Calculated properties

V4AlSnC2 (space group P-6m2, no. 187) was studied in r2SCAN+SOC, where its cell volume per atom equals 13 Å³/atom.
As measured, Ga0.25Al0.75N (alloy, wurtzite, P63mc) has a band gap of 5.25 eV (film, 300 K, deep-UV photoluminescence). Within DSH, ordered Ga0.25Al0.75N (space group P3m1, no. 156) (+1.5% uniaxial strain along [0001], other dimensions held) is found to have a calculated VBM–CBM gap of 5.2 eV.
Na4ZnSb2 (space group R-3m, no. 166) was studied in DFT-PBEsol (remark: without LO-TO splitting), where its top zone-centre optical mode equals 285 1/cm.
Within MGGAC, ordered Cs0.5Rb0.5CdP (space group P4mm, no. 99) is found to have a calculated VBM–CBM gap of 1.3 eV.
Within PET-MAD-S 1.6 (machine-learned potential), WAlN2 (space group P3m1) is found to have a lowest optical phonon frequency at Γ (imaginary shown as negative) of 195.4 1/cm.
TiSi (space group P4/mmm) was studied in DFT-r2SCAN, where its cell volume per atom equals 14 Å³/atom.
Within DFT-HSE06, TiW2NbC2 (space group Pm, no. 6) (on the lattice of TiTa2NbC2) is found to have a calculated VBM–CBM gap of 0.0 eV.
Within MACE-MPA-0+D3(BJ) (machine-learned potential), bromine pentafluoride (space group Cmc21, no. 36) (at 4.5 GPa) (remark: doubtful: it relaxed to a cell whose proportions differ from the given one's by over 8%) is found to have a cell volume per atom of 14 Å³/atom.
Within DFT-r2SCAN, ordered TiNiGe0.5Si0.5 (space group P4mm, no. 99) is found to have a theoretical density of 6.402 g/cc, a mean nearest-neighbour distance of 2.440 Å, an a-axis length of 3.622 Å, a unit cell dimension c of 6.204 Å and a mean distance between the titanium site and the 13 closest atoms of 2.864 Å.
Within PET-OMat-S (machine-learned potential), LiCu2VSeS3 (space group Cm, no. 8) is found to have a ΔEf of -0.8 eV per atom.
Within rVV10, Ti2CAs (space group R3m, no. 160) is found to have a ΔEf of -0.8 eV per atom.
Within DFT-r2SCAN, Na2TaBiO6 (space group R3) is found to have an a-axis length of 5.572 Å, a unit cell dimension c of 13.82 Å, a theoretical density of 7.133 g/cc, a mean nearest-neighbour distance of 2.057 Å, a minimum first-shell coordination distance d_min of O of 1.964 Å and a largest O–ligand distance in the first coordination shell of 2.334 Å.
NiPd3O4 (space group Fmmm, no. 69) was studied in SCAN+rVV10 (remark: doubtful: it includes the strain energy of another functional's geometry), where its enthalpy of mixing ΔH_mix from the P42/mmc end members PdO and NiO equals 13.66 meV per atom.
HfFe4Au (space group F-43m, no. 216) was studied in HISS, where its cell volume per atom equals 15 Å³/atom.
Within RPA@r2SCAN, Sn2Si5Ge (space group Pm) is found to have an enthalpy of mixing ΔH_mix from the R3m end members SnGe3 and SnSi3 of 7.806 meV per atom.
Within r2SCAN+SOC, Ag2Ga3Al3 (space group R32) is found to have a density of states within about 0.2 eV of the Fermi energy of 0.307 states/eV per atom.
Y3Cd2Ag (space group P4/mmm, no. 123) was studied in PET-MAD-S 1.6 (machine-learned potential), where its incompressibility equals 64 GPa.
Within DFT-HSE06, In2Al3GaAs4P2 (space group Cm, no. 8) (at 4 GPa) is found to have a calculated VBM–CBM gap of 1.5 eV.
magnesium cyanamide (space group P63/mmc, no. 194) (+2.25% shear strain between [1-100] and [0001]) was studied in DFT-r2SCAN, where its mean nearest-neighbour distance equals 1.466 Å, its minimum first-shell coordination distance d_min of C equals 1.223 Å and its largest C–ligand distance in the first coordination shell equals 1.223 Å.
In the lab, Sb2S2Se (alloy, Pnma) shows a band gap of 1.42 eV (film, optical transmission). Within HSE06+D3, Sb2S2Se (space group R-3m) (at 2 GPa) is found to have a calculated VBM–CBM gap of 0.7 eV.
Within PBEsol+DMFT, ZrPdAl (space group P63/mmc, no. 194) (on the lattice of ZrNiAl) is found to have a max. long-lived d moment (PM state) of 0.000 Bohr magnetons, a largest equal-time local magnetic moment of any d shell of 0.853 Bohr magnetons and a ratio of the quasiparticle effective mass to the band mass of 1.009.
Within sX-LDA, Na2H2ClF3 (space group Pm) (+4.5% biaxial strain in the (001) plane, other dimensions held) is found to have a calculated VBM–CBM gap of 5.5 eV.
Within DFT-PBEsol, CuHf2P3 (space group P-4m2) (remark: without LO-TO splitting) is found to have a top zone-centre optical mode of 333 1/cm.
Within DFT-r2SCAN, RbNa2H3 (space group Immm, no. 71) (-0.75% uniaxial strain along [001]) is found to have a cell volume per atom of 18 Å³/atom.